Task: estimate the PBE+U result for orthorhombic Zn5EuDy3Si6 (No. 36).
Answer: a-axis length 4.188 Å, b 18.59 Å and c-axis length 15.25 Å

Task: estimate the DFT (PBE) result for orthorhombic Al2GaN3 (No. 71) (ε_biax = -2% in the (001) plane).
Answer: a-axis length 2.869 Å, b 4.057 Å, c-axis length 8.855 Å, D_calc 5.339 g/cm³, average nearest-neighbour interatomic distance 2.019 Å and d_min(Ga–first shell) 2.028 Å

Task: estimate the DFT (PBEsol) result for cubic Cs2TeI6 (No. 225) (uniaxial strain ε = +2% along [111]).
Answer: a-axis length 11.66 Å, D_calc 4.846 g/cm³, average nearest-neighbour interatomic distance 3.191 Å, d_min(Te–first shell) 2.935 Å, longest center-to-vertex distance in the Te coordination polyhedron 2.935 Å and mean transverse strain ε_trans -0.401 %
Experimentally, unstrained Cs2TeI6 (Fm-3m) has a = 11.709 Å (300 K, time-of-flight neutron powder diffraction). Experimentally, unstrained Cs2TeI6 (cubic, Fm-3m) has a density of 4.7 g/cm³.

Task: estimate the DFT (r2SCAN) result for rhombohedral LuNaS2 (No. 166) (uniaxial strain ε = +4.5% along [1-100]).
Answer: a-axis length 4.014 Å, c-axis length 19.56 Å, D_calc 4.913 g/cm³, average nearest-neighbour interatomic distance 2.744 Å, d_min(Na–first shell) 2.887 Å and longest center-to-vertex distance in the Na coordination polyhedron 2.958 Å
As measured, unstrained LuNaS2 (α-NaFeO2 type, R-3m) has a = 3.885, c = 19.87 Å (X-ray diffraction).

Q: What does DFT (PBEsol) give for rock-salt ZrN (No. 225)?
A: The a-axis length is 4.554 Å, the D_calc is 7.403 g/cm³, the average nearest-neighbour interatomic distance is 2.277 Å, the d_min(Zr–first shell) is 2.277 Å and the longest center-to-vertex distance in the Zr coordination polyhedron is 2.277 Å.
In the lab, it shows a = 4.61 Å (rock salt) and a density of 7290 kg/m³ (theoretical pore-free density).

Q: What does DFT (PBE) give for rhombohedral ordered Sc0.5Ga0.5N (No. 166) (ε_biax = +0.5% in the (0001) plane)?
A: The a-axis length is 3.158 Å, the c-axis length is 14.92 Å, the D_calc is 5.519 g/cm³, the average nearest-neighbour interatomic distance is 2.195 Å, the d_min(Sc–first shell) is 2.231 Å and the longest center-to-vertex distance in the Sc coordination polyhedron is 2.231 Å.

Q: What does PBE+U give for monoclinic V3KO8 (No. 11)?
A: The a-axis length is 5.149 Å, the b is 8.817 Å, the c-axis length is 8.035 Å and the lattice angle β of the conventional cell is 102.0 deg.
Experiment gives it a = 4.974, b = 8.379, c = 7.636 Å (powder XRD, on the paper's own axes).

Task: estimate the DFT (PBEsol) result for Co3Au (Pm-3m).
Answer: a-axis length 3.647 Å, D_calc 12.79 g/cm³, average nearest-neighbour interatomic distance 2.579 Å, d_min(Co–first shell) 2.579 Å and longest center-to-vertex distance in the Co coordination polyhedron 2.579 Å

Task: estimate the DFT (PBE) result for tetragonal CoSr2LiN2 (No. 136) (alternating spin-up and spin-down (001) planes).
Answer: a-axis length 5.401 Å, c-axis length 7.372 Å, D_calc 4.157 g/cm³ and average nearest-neighbour interatomic distance 2.121 Å
Experimentally, CoSr2LiN2 (P42/mnm) has a = 5.433, c = 7.353 Å (single crystal, 293 K, single-crystal X-ray diffraction).

Q: What does DFT (PBEsol) give for trigonal GaInNAs (No. 156) (uniaxial strain ε = +1% along [0001])?
A: The a-axis length is 3.738 Å, the c-axis length is 6.249 Å, the D_calc is 6.005 g/cm³, the average nearest-neighbour interatomic distance is 2.134 Å, the d_min(As–first shell) is 2.387 Å and the longest center-to-vertex distance in the As coordination polyhedron is 2.660 Å.

Task: estimate the DFT (PBE) result for a 2D sheet of Sb2Te3.
Answer: a-axis length 4.301 Å, average nearest-neighbour interatomic distance 3.047 Å, z_max − z_min of the atomic positions 7.401 Å, d_min(Sb–first shell) 3.012 Å and longest center-to-vertex distance in the Sb coordination polyhedron 3.186 Å

Task: estimate the DFT (PBEsol) result for monoclinic Zr2WHfSi4 (No. 6) (uniaxial strain ε = -2% along [010]).
Answer: a-axis length 5.160 Å, b 3.691 Å, c-axis length 6.757 Å, D_calc 8.479 g/cm³, average nearest-neighbour interatomic distance 2.528 Å and d_min(Hf–first shell) 2.681 Å

Task: estimate the r2SCAN+D3(BJ) result for orthorhombic AgNS2 (No. 44) (pressure: 2 GPa).
Answer: a-axis length 2.748 Å, b 9.273 Å, c-axis length 5.208 Å, D_calc 4.655 g/cm³, average nearest-neighbour interatomic distance 1.769 Å and d_min(Ag–first shell) 2.125 Å

Q: What does DFT (PBEsol) give for rhombohedral Bi (R-3m) (+1.5% biaxial strain in the (0001) plane)?
A: The a-axis length is 4.592 Å, the c-axis length is 11.43 Å, the D_calc is 9.979 g/cm³, the average nearest-neighbour interatomic distance is 3.096 Å, the d_min(Bi–first shell) is 3.096 Å and the longest center-to-vertex distance in the Bi coordination polyhedron is 3.451 Å.
Experiment gives unstrained Bi (R-3m) a density of 9750 kg/m³, or 9.75 g/cm³ (at STP). Experiment gives unstrained Bi (rhombohedral layered (hexagonal setting), R-3m) a = 4.546, c = 11.862 Å (single crystal, 300 K, X-ray diffraction).

Q: What does rVV10 give for trigonal Ge2Sc2Te5 (No. 164) (ε_biax = +2.4% in the (0001) plane)?
A: The a-axis length is 4.336 Å, the c-axis length is 16.93 Å, the D_calc is 5.260 g/cm³, the average nearest-neighbour interatomic distance is 2.981 Å, the d_min(Ge–first shell) is 3.041 Å and the longest center-to-vertex distance in the Ge coordination polyhedron is 3.076 Å.

Task: estimate the DFT (PBE) result for AgIn2Ge2 (I41/amd).
Answer: a-axis length 4.908 Å, c-axis length 19.83 Å, D_calc 6.713 g/cm³ and average nearest-neighbour interatomic distance 2.826 Å

Task: estimate the DFT (PBEsol) result for Pb2ZrTiO6 (Pmm2).
Answer: a-axis length 4.012 Å, b 7.940 Å, c-axis length 4.264 Å, D_calc 7.940 g/cm³ and average nearest-neighbour interatomic distance 2.036 Å

Task: estimate the PBE+D3(BJ) result for WMo3S4Se4 (Cm) (+1.5% uniaxial strain along [001]).
Answer: a-axis length 25.47 Å, b 3.206 Å, c-axis length 5.644 Å, D_calc 6.748 g/cm³, average nearest-neighbour interatomic distance 2.445 Å and d_min(W–first shell) 2.403 Å

Q: What does DFT (LDA) give for RbVCrO6 (Imma) (at 2 GPa)?
A: The a-axis length is 6.758 Å, the b is 6.842 Å, the c-axis length is 9.631 Å, the D_calc is 4.242 g/cm³, the average nearest-neighbour interatomic distance is 1.917 Å and the d_min(O–first shell) is 1.772 Å.

Task: estimate the DFT (PBEsol) result for rhombohedral Hf5CN4 (No. 166).
Answer: a-axis length 3.201 Å, c-axis length 39.08 Å, D_calc 13.80 g/cm³ and average nearest-neighbour interatomic distance 2.251 Å

Task: estimate the DFT (PBEsol) result for rhombohedral ordered Ta0.25Nb0.75Co2 (No. 160) (ε_biax = -1.5% in the (0001) plane).
Answer: a-axis length 4.628 Å, c-axis length 23.27 Å, D_calc 10.75 g/cm³, average nearest-neighbour interatomic distance 2.450 Å, d_min(Nb–first shell) 2.711 Å and longest center-to-vertex distance in the Nb coordination polyhedron 2.891 Å

Task: estimate the PBE+U result for monoclinic Sn2CoSrO6 (No. 15).
Answer: a-axis length 10.84 Å, b 9.285 Å, c-axis length 5.495 Å and lattice angle β of the conventional cell 95.10 deg

Task: estimate the DFT (PBE) result for L12 SnPt3 (No. 221) (pressure: 4 GPa).
Answer: a-axis length 4.035 Å, D_calc 17.80 g/cm³, average nearest-neighbour interatomic distance 2.853 Å, d_min(Pt–first shell) 2.853 Å, longest center-to-vertex distance in the Pt coordination polyhedron 2.853 Å and volumetric strain -1.893 %
When SnPt3 (L1_2, Pm-3m) at ambient pressure is measured, a = 4.01 Å (298 K).

Q: What does PBE+U give for monoclinic CoAu2GeO4 (No. 7)?
A: The a-axis length is 5.978 Å, the b is 6.362 Å, the c-axis length is 8.811 Å and the lattice angle β of the conventional cell is 131.3 deg.

Task: estimate the r2SCAN+rVV10 result for a sheet of Ge2SeTe.
Answer: a-axis length 4.033 Å, b 4.351 Å, average nearest-neighbour interatomic distance 2.614 Å, z_max − z_min of the atomic positions 8.755 Å, d_min(Se–first shell) 2.532 Å and longest center-to-vertex distance in the Se coordination polyhedron 2.629 Å

Q: What does DFT (r2SCAN) give for CSi7 (Pm)?
A: The a-axis length is 6.034 Å, the b is 3.622 Å, the c-axis length is 6.333 Å, the D_calc is 2.503 g/cm³, the average nearest-neighbour interatomic distance is 2.136 Å and the lattice angle β of the conventional cell is 90.40 deg.

Task: estimate the DFT (PBEsol) result for rhombohedral Nb3Zr2N5 (No. 166) (pressure: 20 GPa).
Answer: a-axis length 3.090 Å, c-axis length 37.60 Å, D_calc 8.510 g/cm³ and average nearest-neighbour interatomic distance 2.172 Å

Q: What does DFT (PBE) give for monoclinic In3Sc2YN6 (No. 8) (ε_biax = +1.2% in the (001) plane)?
A: The a-axis length is 17.23 Å, the b is 3.368 Å, the c-axis length is 5.725 Å, the D_calc is 6.470 g/cm³, the average nearest-neighbour interatomic distance is 2.293 Å and the d_min(In–first shell) is 2.295 Å.

Q: What does PBE+U give for orthorhombic CoCd2Cs3F9 (No. 38)?
A: The a-axis length is 13.32 Å, the b is 6.369 Å and the c-axis length is 6.367 Å.

Q: What does DFT (PBEsol) give for orthorhombic V3TaO8 (No. 65) (ε_biax = +0.8% in the (100) plane)?
A: The a-axis length is 6.470 Å, the b is 6.574 Å, the c-axis length is 5.846 Å, the D_calc is 6.168 g/cm³, the average nearest-neighbour interatomic distance is 1.943 Å and the d_min(Ta–first shell) is 1.993 Å.

Task: estimate the DFT (PBE) result for orthorhombic NiCoSi2 (No. 26) (pressure: 3 GPa).
Answer: a-axis length 3.097 Å, b 5.806 Å, c-axis length 5.232 Å, D_calc 6.135 g/cm³, average nearest-neighbour interatomic distance 2.269 Å and d_min(Ni–first shell) 2.292 Å

Q: What does DFT (PBE) give for a sheet of NbW2S5Se (-1.5% uniaxial strain along a shortest lattice vector)?
A: The a-axis length is 3.224 Å, the b is 17.08 Å, the average nearest-neighbour interatomic distance is 2.436 Å, the z_max − z_min of the atomic positions is 3.307 Å, the d_min(S–first shell) is 2.413 Å and the longest center-to-vertex distance in the S coordination polyhedron is 2.488 Å.